Calculated properties

Formula & Symmetry & System & Theory & Atomic volume [Å³/atom] & measured \\
\hline
AgCuAl$_3$ & Cm, No. 8 & +0.8% [100] uniaxial strain & DFT (LDA) & 14.8 & - \\
ordered Sn$_{0.75}$Si$_{0.25}$O$_2$ & Cmmm, No. 65 & +1% [001] uniaxial strain & SevenNet-0 (machine-learned potential) & 11.4 & - \\
ordered Cd$_{0.5}$Hg$_{0.5}$O & P4/mmm, No. 123 & (001) in-plane biaxial strain of +1.6% & MACE-MPA-0 (machine-learned potential) & 14.6 & unstrained Cd0.5Hg0.5O (C2/m): volume 15.04 Å³/atom (diffraction) \\
RbScO$_2$ & P6$_3$/mmc, No. 194 & (0001) in-plane biaxial strain of -1.5% & DFT-r2SCAN & 14.3 & unstrained RbScO2 (P63/mmc): volume 14.63 Å³/atom (diffraction) \\
C54 TiSi$_2$ & - & - & DFT-PBEsol & 13.8 & volume 14.14 Å³/atom (diffraction) \\
ordered PbS$_{0.25}$Se$_{0.75}$ & P4/mmm, No. 123 & - & DFT-r2SCAN & 28.8 & - \\
TaV3O8 & Amm2 & -0.5% uniaxial strain along [010] & MACE-MPA-0 (machine-learned potential) & 13.1 & - \\
β-AuCd & - & - & DFT-r2SCAN & 18.8 & volume 18.30 Å³/atom (diffraction) \\
ZrNbCN & R3m, No. 160 & (0001) in-plane biaxial strain of -1% & DFT-PBE & 11.7 & - \\
TaWO$_4$ & Cmmm, No. 65 & - & PET-MAD-S 1.6 (machine-learned potential) & 11.4 & - \\
GaInO3 & Cm & - & SevenNet-0+D3(BJ) (machine-learned potential) & 12.3 & GaInO3 (P63/mmc): volume 11.42 Å³/atom (diffraction) \\
Co3Ni2Si10 & R-3m & -1.5% biaxial strain in the (11-20) plane & DFT (LDA) & 12.2 & - \\
ordered Sn$_{0.5}$Si$_{0.5}$C$_2$ & P3m1, No. 156 & - & DFT-PBE & 10.6 & - \\
Ca$_2$PbHfO$_6$ & I4/m, No. 87 & - & DFT-PBEsol & 13.3 & - \\
Y$_2$Sc$_2$AlN$_5$ & R$\bar{3}$m, No. 166 & - & MACE-MPA-0+D3(BJ) (machine-learned potential) & 11.9 & - \\
CoNiTe$_2$ & P$\bar{3}$m1, No. 164 & pressure: 20 GPa & CHGNet 0.3.0 (machine-learned potential) & 15.6 & - \\
NbRu$_2$ & Fd$\bar{3}$m, No. 227 & - & DFT-PBE & 15.7 & - \\
HgTe & P3221 & -1% biaxial strain in the (0001) plane & PET-OMat-S+D3(BJ) (machine-learned potential) & 30.1 & unstrained HgTe (F-43m): volume 33.85 Å³/atom (diffraction) \\
HfPtGe2 & Pmn21 & -2% biaxial strain in the (001) plane & DFT-r2SCAN & 17.5 & - \\
Zr$_3$Al$_3$C$_5$ & P6$_3$/mmc, No. 194 & - & DFT-PBEsol & 12.0 & - \\
RuCoNiSi$_6$ & P3m1, No. 156 & (0001) in-plane biaxial strain of -0.75% & PET-OMat-S (machine-learned potential) & 13.7 & - \\
ordered Cd$_{0.5}$Hg$_{0.5}$Br$_2$ & C2/m, No. 12 & - & PBE+D3(BJ) & 29.5 & - \\
ordered CdSe$_{0.4}$Te$_{0.6}$ & R3m, No. 160 & - & Stillinger-Weber (force field) & 31.4 & - \\
ordered Sn$_{0.25}$Ge$_{0.75}$ & P$\bar{3}$m1, No. 164 & - & DFT-PBE & 27.1 & - \\